DFT results

G₀W₀@r2SCAN, plus r2SCAN's shift by spin-orbit coupling gives B2 CsI (lattice parameters and atomic positions from r2SCAN+rVV10) a theoretical direct gap Eg^dir of 6.09 eV. When it is measured, the band gap is 6.37 eV.

r2SCAN+D3 predicts that BeI2 in I4_1/acd, tetragonal has a theoretical direct gap Eg^dir of 4.47 eV.

HSEsol gives WB4 in P6_3/mmc, hexagonal an isotropic shear modulus of 244 GPa, an E (polycrystalline average) of 586 GPa, a Poisson coefficient ν in the isotropic approximation of 0.198, an elastic constant C11 of 612 GPa, an elastic constant C12 of 134 GPa and an elastic constant C13 of 105 GPa.

r2SCAN0 predicts that NaOsO3 in Pnma has an elastic constant C33 of 296 GPa, an elastic constant C44 of 82.6 GPa and an elastic constant C66 of 88.6 GPa.

r2SCANh gives YNiSb in F-43m, cubic a V/N of 21.0 Å³/atom. Experiment gives YNiSb (F-43m) a volume of 20.96 Å³/atom (diffraction).

vdW-DF3-opt2 gives hauerite (MnS2) in Pa-3, cubic an isotropic shear modulus of 106 GPa, an E (polycrystalline average) of 257 GPa, a Poisson coefficient ν in the isotropic approximation of 0.213, an elastic constant C11 of 362 GPa, an elastic constant C12 of 42.5 GPa and an elastic constant C13 of 42.5 GPa.

r2SCAN meta-GGA gives Cs2HgCl4 in Pnma, orthorhombic a theoretical band-gap energy of 3.44 eV.

r2SCAN+D3 predicts that mullite-type Bi2Fe4O9 (remark: D3 may have made this false) has a formation enthalpy of -1.58 eV/atom.